Calculated properties

Formula & Space group & System & Functional & Remark & Result & experimental value \\
\hline
orthorhombic ZnGeN2 & Pna21 & (100) surface, 13.6 Å film & DFT (PBEsol) & - & ionization potential (IP) 5.52 eV & - \\
FeCo2Ni & P4/mmm & (110) surface, 6.9 Å film & DFT-LDA & - & net spin moment 1.67 Bohr magnetons per atom & - \\
titanium monosilicide(100) surface & Cmmm, no. 65 & 14.5 Å thick film & DFT-LDA & - & vacuum work function 4.01 eV & - \\
magnesium cadmium mercury telluride (MgCdHgTe$_{3}$) & Imm2, no. 44 & - & DFT (PBEsol) & - & CBM effective mass 0.06 m_0 & - \\
tetragonal lanthanum orthovanadate & - & - & PET-OMat-S (machine-learned potential) & - & atomic volume 15.6 Å³ per atom & LaVO4 (P21/c): volume = 13.90 Å³/atom (293 K, diffraction) \\
RhCo & R-3m & (10-10) surface, 4.6 Å film & DFT (PBE) & - & surface energy per unit area 2.19 J/m² & - \\
WC-type NbN & P-6m2 & (11-20) surface, 14.8 Å film & DFT (PBEsol) & - & vacuum work function 4.14 eV & NbN (phase not stated): work function = 3.92 eV \\
hafnium zirconium sulfide (HfZrS$_{4}$) & P$\bar{3}$m1, no. 164 & iodine on the sulfur site (next to 3 Zr), on 1 of 16 sublattice sites & DFT-LDA & doubtful: it includes the strain energy of another functional's geometry & substitutional energy 0.38 eV & - \\
molybdenum cobalt silicide (MoCoSi) & Pnma, no. 62 & (001) face, 10.4 Å thick film & DFT (PBEsol) & - & calculated bandgap energy 0.00 eV & - \\
Rb4Cl3F & Pm-3m & - & DFT (PBEsol) & - & CBM effective mass 0.44 m_0 & - \\
intermetallic CoAg(11$\bar{2}$0) surface & P$\bar{6}$m2, no. 187 & 8.0 Å thick film & DFT (PBEsol) & - & near-Fermi-level density of states (DOS, window half-width ≈ 0.2 eV) 1.064 states/eV per atom; spin polarization ratio near the Fermi energy -67.49 %; maximum site-projected spin moment 1.776 Bohr magnetons & - \\
zinc-blende BeS & F-43m & - & LAK & - & maximum zone-centre phonon frequency ω$_{max}$ of the modelled cell 664.5 cm^-1 & - \\
Heusler SnFe$_{2}$Ti(110) surface & - & 8.4 Å thick film & r2SCAN meta-GGA & doubtful & near-Fermi-level density of states (DOS, window half-width ≈ 0.2 eV) 0.852 states/eV per atom; spin polarization ratio near the Fermi energy -31.64 %; maximum site-projected spin moment 2.398 Bohr magnetons & - \\
Li5Mg & P-62m & (10-10) surface, 18.3 Å film & SevenNet-0 (machine-learned potential) & - & surface energy per unit area 0.37 J/m² & - \\
Bi$_{2}$S$_{2}$Se & P2/m, no. 10 & - & PBE+D3(BJ) & doubtful: the gap is so narrow that the bands may be inverted & CBM effective mass 0.15 m_0 & - \\
NdRh2Si2 & I4/mmm & - & DFT (PBEsol) & - & unit-cell parameter a 4.058 Å; length of lattice vector c 10.09 Å; volumetric mass density 8.123 g cm⁻³; mean nearest-neighbor separation 2.539 Å; minimum distance between any two atoms 2.391 Å & a = 4.069, c = 10.11 Å (diffraction) \\
orthorhombic PtSi & Pnma & (001) surface, 12.0 Å film & DFT (PBE) & - & surface energy per unit area 1.43 J/m² & - \\
Sn$_{3}$Si$_{3}$Ge$_{2}$ & P1, no. 1 & - & optB86b-vdW & - & near-Fermi-level density of states (DOS, window half-width ≈ 0.4 eV) 0.283 states/eV per atom & - \\
α-GeTe & R3m & neutral Ge vacancy, under -1.5% of biaxial strain in the (0001) plane, 32-atom cell, Ge-rich & DFT (PBE) & doubtful: it includes the strain energy of another functional's geometry & formation enthalpy 0.24 eV & - \\
barium hafnium zirconium oxide (Ba$_{2}$HfZrO$_{6}$) & P4/mmm, no. 123 & vanadium on the hafnium site, on 1 of 4 sublattice sites & r2SCAN meta-GGA & - & unit-cell parameter a 4.168 Å; length of lattice vector c 8.307 Å; average nearest-neighbor distance at the 6-coordinate dopant site 1.999 Å; change in average atomic volume -1.560 % & - \\
magnesium zinc oxide (MgZn$_{4}$O$_{5}$) & C2/m, no. 12 & - & HSEsol & - & calculated min. direct gap 3.531 eV & Zn0.8Mg0.2O (alloy, Fm-3m): smallest direct gap = 4.73 eV (film, abstract says band gap) \\
SnSi$_{2}$Ge$_{3}$(11$\bar{2}$0) surface & P3m1, no. 156 & 4.1-Å-thick slab passivated with hydrogen & DFT-LDA & doubtful: it includes the strain energy of another functional's geometry & γ (relative to bulk and molecular H$_{2}$) 0.095 J/m² & - \\
LiBe2PbGe & P4/nmm & - & PET-MAD-S 1.6 (machine-learned potential) & - & atomic volume 16.8 Å³ per atom & - \\
Ga2AlInSb4 & Pm & - & DFT (PBE) & doubtful: it includes the strain energy of another functional's geometry & mixing energy relative to GaAlSb$_{2}$ and GaInSb$_{2}$ in the R3m structure 3.777 meV/atom & - \\